DFT results

* Al2B12CN13 (P1), middle pair: LDA (remark: doubtful: it includes the strain energy of another functional's geometry) interaction energy of the pair (negative for attraction) -0.824 eV
* Co3Ge2 (P-6m2, No. 187), (11-20)-oriented surface, film thickness 5.9 Å: MACE-MPA-0 (machine-learned potential) surface energy 1.43 J/m²
* Ti2HfCN2 (P-3m1, No. 164), neutral N self-interstitial (N_i), 24-atom simulation cell, with respect to the elemental phases: MACE-MPA-0 (machine-learned potential) formation energy 2.18 eV
* A15 Mo3Ga (Pm-3n), neutral Mo vacancy, 32-atom cell: LDA density of states within about 0.4 eV of the Fermi level 0.593 states/eV per atom
* 4H-SiC, (10-10)-oriented surface, H-terminated 10.7 Å slab: r²SCAN ionization energy 5.17 eV
* InGaAlP3 (Imm2, No. 44), (010)-oriented surface, film thickness 4.0 Å: PBEsol ionization energy 5.57 eV
* Nb2AsP (Pc, No. 7): PBEsol shortest distance between two atoms 2.535 Å
* Sn2S3Se (R-3m, No. 166), Sb atom occupying a Sn lattice site (Sb_Sn) (next to 6 S), dopant: Sb, 6.25%: PBEsol (remark: doubtful) calculated widest gap near the Fermi level 0.457 eV
* Ag3Au, (111) film, about 9 Å thick: revPBE work function 4.44 eV
* AgAlSSe (Cc): PET-OMAD-S+D3(BJ) (machine-learned potential) lowest optical phonon at the zone centre (negative if imaginary) 19.12 cm⁻¹
* NaCuSe (P4/nmm, No. 129), (100)-oriented surface, film thickness 4.0 Å: PBEsol ionization energy 2.73 eV
* SnSb2Se2Te2 (R3m, No. 160), 2D form, thickness of 2 layers: LDA (remark: doubtful) ionization energy 5.26 eV
* CsTlClI (P4mm, No. 99), (110)-oriented surface, film thickness 10.3 Å: r²SCAN surface energy 0.09 J/m²
* fcc Sn, neutral interstitial H (H_i), 27-atom simulation cell, with respect to the elemental phases: PBE (remark: doubtful) formation energy 0.77 eV
* InGaBi2 (P3m1, No. 156), (11-20)-oriented surface, film thickness 7.0 Å: PBE+D3 (remark: doubtful: it includes the strain energy of another functional's geometry) surface energy 0.37 J/m²
* SiP, neutral Si-on-P antisite defect (Si_P) (site 3 of 3) in a sheet, supercell size: 36 atoms: PBEsol net spin moment of the cell 1 μB, largest spin moment on one atom 0.200 μB
* beta-GaS (P63/mmc), sheet, 1 layer: revPBE+D3(BJ) (remark: doubtful: the cell isn't fully relaxed) ionization energy 6.15 eV; vs experimental value: GaS (P63/mmc): ionisation energy = 6.5 eV (ultraviolet photoemission in ultrahigh vacuum)
* RuIrSi2, film with its surfaces parallel to the (110) planes, ≈15 Å thick, Ru → Pd substitution at the outermost Ru sites: PBEsol work function 4.81 eV
* Mg2PCl (P-6m2, No. 187), (11-20)-oriented surface, film thickness 6.7 Å: PBEsol ionization energy 4.92 eV
* Hf4TlSn2 (Cmmm): SCAN density of states within about 0.4 eV of the Fermi level 0.504 states/eV per atom
* Sb2Te3 (R-3m, No. 166), 2D form, thickness of 3 layers: PBEsol+D3(BJ) calculated band gap 0.25 eV; vs experimental value: bulk Sb2Te3 (tetradymite, R-3m): band gap = 0.3 eV (298 K)
* Hg2PBr (R3m, No. 160), (11-20)-oriented surface, film thickness 8.6 Å: revPBE electron affinity 3.41 eV
* HfTi2N3 (P-3m1, No. 164): PBEsol (remark: without LO-TO splitting) highest zone-center phonon 579 cm⁻¹
* InGa2As3 (P3m1), neutral Ga-on-As antisite (next to 1 Ga and 3 In), 24-atom cell: PBE calculated gap between filled and empty levels 0.000 eV